Calculations on the (301) surface of Mn2Pd6Cu in P42/mnm with the study of adsorption in BEEF-vdW (on RPBE's structures) yield a Bayesian error estimate for the OH adsorption energy (BEEF-vdW) of 0.37 eV.

Calculations on the (10-14) surface plane of O9 P4 in No. 167 with r²SCAN+rVV10 yield a specific surface energy of 0.2 J/m².

Calculations on Mg1 Pb15 Te16 in No. 229 with r²SCAN, harmonic yield a lowest Γ-point optical phonon frequency (r2SCAN, negative if imaginary) of 12 cm^-1, a largest vibrational wavenumber at the Brillouin-zone centre (r2SCAN, LO shift omitted) of 128 cm^-1, a lowest r2SCAN phonon frequency at zone-boundary points q = G/2 (negative if imaginary) of 18 cm^-1, a largest-magnitude imaginary frequency in the r2SCAN phonon spectrum (shown as negative, 0 if none) of 0 cm^-1, an upper limit of the r2SCAN phonon spectrum of 139 cm^-1 and a mean vibrational frequency from the r²SCAN functional of 66 cm^-1.

With r²SCAN+rVV10, we obtain for Cl1 O2 Sb1 Zn1 in No. 11 an average volume per atom of 16 Å^3/atom.

Calculations on chalcopyrite CuGaS2 in No. 122 with DD-r²SCANH with spin-orbit coupling yield an Eg^dir − Eg (DD-r2SCANH) of 0.00 eV.

Calculations on the (112) surface plane of Mg4 O16 Th1 Ti5 in No. 8 with DFT (r2SCAN) yield a specific surface energy of 0.9 J/m².

With DFT (r2SCAN), we obtain for the (010) surface plane of Cd1 Cu1 Zr1 in No. 63 an E_vac − EF of 4.1 eV.

When Ag1 In5 S8 (alloy, Fd-3m) is measured, the band gap is 1.84 eV (ellipsometry). Calculations on Ag1 In5 S8 in No. 51 with hybrid DFT (HSE06) yield a calculated band gap of 1.5 eV.

Calculations on Fe3Pt4Ga in Pmmm with DFT (r2SCAN) yield an average volume per atom of 14 Å^3/atom.

With DFT (r2SCAN), we obtain for the (110) surface plane of O7 V3 in No. 139 a specific surface energy of 0.4 J/m².

With DFT-PBEsol, we obtain for Sm8RhPd7Sb16 in I-4m2 (remark: 4f moments left out) a total magnetic moment per atom of 0.0 μB/atom.

Calculations on the (001) surface plane of Hf1 N4 Zr4 in No. 87 with the study of adsorption in HSE06 (starting from r²SCAN's structures) yield an adsorption energy E_ads of H at the HSE06 level of -0.648 eV.

Calculations on Al12 H1 Si12 Ti12 in No. 38 (spin polarisation off) with DFT (r2SCAN) yield an average volume per atom of 15 Å^3/atom.

Calculations on Ge1 Na2 S4 Zn1 in No. 82 with DD-r²SCANH with spin-orbit coupling yield a calculated band gap of 4.5 eV.

With hybrid DFT (HSE06), we obtain for F6 Mg2 Pb1 in No. 162 a calculated band gap of 6.7 eV.

Calculations on the (121) surface plane of orthorhombic GdFeO3 with DFT (r2SCAN) yield a specific surface energy of 1.2 J/m².

With DFT (r2SCAN), we obtain for the (131) surface plane of Ca3 Ge3 Zn2 in No. 63 an E_vac − EF of 3.6 eV.

With DFT (r2SCAN), we obtain for Mo1 Ta2 W4 in No. 166 an average volume per atom of 16 Å^3/atom.

With RPBE, we obtain for the (101) surface plane of L10 FePd a DFT-RPBE adsorption energy E_ads of O of -0.054 eV.

Experimentally, Bi1 K3 O4 (P-1) has a volume of 18.71 Å³/atom (diffraction). With DFT (r2SCAN), we obtain for Bi1 K3 O4 in No. 13 an average volume per atom of 17 Å^3/atom.

Calculations on a dilute As solute in TiNb2C3 in C2/m with DFT (r2SCAN) yield a ΔH_sol(As on C site) of 2.68 eV, an E_sol(As_C) at the solubility limit of 3.18 eV and a change in supercell volume on replacing one carbon atom with arsenic of 13.3 Å³.

Calculations on the (20-21) surface of 4H-BaMnO3 in P63/mmc with r²SCAN+U yield a specific surface energy of 1.1 J/m².

Calculations on C1 N3 Sn4 Zr8 in No. 164 (vacancy: N1) with r²SCAN, with the LDA for the positron yield a lifetime of delocalized positrons in the perfect lattice of 155 ps and a share of the positron within 2 Å of the missing N1 of 22 %.

Calculations on Ir3 O8 Ti1 in No. 71 with DFT (r2SCAN) yield an incompressibility of 281 GPa.